Simulation summary

## Al4NiPdRu4 in Amm2, -1% uniaxial strain along [001]
PBEsol results
remark: without LO-TO splitting
top zone-centre optical mode: 370 1/cm

## Cu5Sn in C2/m
PBEsol results
remark: without LO-TO splitting
top zone-centre optical mode: 236 1/cm

## CaAuLi in Imm2, at 6 GPa
r2SCAN results
longest Li bond length in the first coordination shell: 3.229 Å
dilatation ΔV/V: -10.62 %

## Zr2N in P-31m, on the lattice of Zr2O
PBEsol results
room-temperature resistivity: 106 μΩ cm

## AlBa3Ga2La3Si3 in C2
r2SCAN+SOC results
density of states within about 0.4 eV of the Fermi energy: 0.595 states/eV per atom

## SeTiY in P4/nmm
rSCAN results
net magnetization: 0.3 μ_B/atom

## Be4S5Se3Zn4 in R3m
r2SCAN results
orientationally averaged effective hole mass (harmonic average): 0.512 mₑ

## Al5P4Sb in I-4m2
GFN1-xTB (tight binding) results
remark: without LO-TO splitting
top zone-centre optical mode: 426 1/cm

## Al3As3InP in Pm
PBEsol results
minimum optical phonon frequency ω_min at the Γ point (imaginary modes negative): 45.63 1/cm

## O2Sn in Pa-3, on the lattice of PbO2
PBEsol results
remark: doubtful: the gap is so narrow that the bands may be crossed or inverted
calculated direct gap Eg,dir: 0.117 eV
observed: unstrained O2Sn (P42/mnm): band gap = 3.6 eV (300 K, optical)

## TaNi in P4/nmm, +1.5% biaxial strain in the (001) plane
HSE06 results
mean atomic volume: 14 Å^3/atom

## α-SnS in Pnma, +1.5% biaxial strain in the (001) plane
HSE06 results
calculated bandgap: 1.5 eV
observed: unstrained SnS (orthorhombic, Pnma): band gap = 1.1 eV (approximate)

## Ag2AlInPt2Ti2 in P-4m2
HSE06 results
calculated bandgap: 0.0 eV

## Cl2Cs2F2KRb in P2/m
PET-MAD-S 1.6+D3(BJ) (machine-learned potential) results
mean atomic volume: 32 Å^3/atom

## spinel CdIn2O4 in Fd-3m, +0.5% uniaxial strain along [001]
r2SCAN results
remark: without LO-TO splitting
top zone-centre optical mode: 601 1/cm

## BrHIRb in Pm, on the lattice of CsHBrI
PBEsol results
minimum optical phonon frequency ω_min at the Γ point (imaginary modes negative): 23.17 1/cm
orientationally averaged electronic relative permittivity εr,∞: 2.789
orientationally averaged refractive index in the long-wavelength limit: 1.670

## D019 Ti3In in P63/mmc
PBEsol results
minimum optical phonon frequency ω_min at the Γ point (imaginary modes negative): 84.30 1/cm

## KMg4SbBi2 in P4/mmm, +2.4% uniaxial strain along [001]
HSE06 results
mean atomic volume: 32 Å^3/atom

## Al3S4SbSe2 in Cm
r2SCAN results
formation enthalpy: -0.9 eV/atom

## CuGa3P2Se2 in P-4m2
LDA results
remark: without LO-TO splitting
top zone-centre optical mode: 380 1/cm

## CGe3 in R-3m
GFN1-xTB (tight binding) results
remark: without LO-TO splitting
top zone-centre optical mode: 545 1/cm

## GaS in Pnnm
PBEsol results
remark: doubtful
mean nearest-neighbour (NN) spacing: 2.326 Å
a-axis lattice constant: 4.595 Å
b-axis lattice constant: 9.582 Å
mean Ga–neighbor distance (4 nearest neighbors): 2.372 Å

## MnFeAl2 in P4/mmm
LDA (VWN) results
density of states within about 0.2 eV of the Fermi energy: 0.864 states/eV per atom
mean Fermi velocity ⟨vF⟩: 2.636 10⁵ m/s
near-EF spin polarization: -46.78 %
maximum local spin moment: 2.107 μ_B

## ilmenite-type MgO3Si
r2SCAN+D3(BJ) results
theoretical density: 3.853 g/cc
mean nearest-neighbour (NN) spacing: 1.805 Å
a-axis lattice constant: 4.717 Å
c-axis length: 13.47 Å
minimum Mg–neighbor distance d_min: 1.984 Å
observed: density = 3.81 g/cm³ (ilmenite type, from unit cell), a = 4.735, c = 13.576 Å (akimotoite (ilmenite type), 298 K, after decompression from high-pressure run)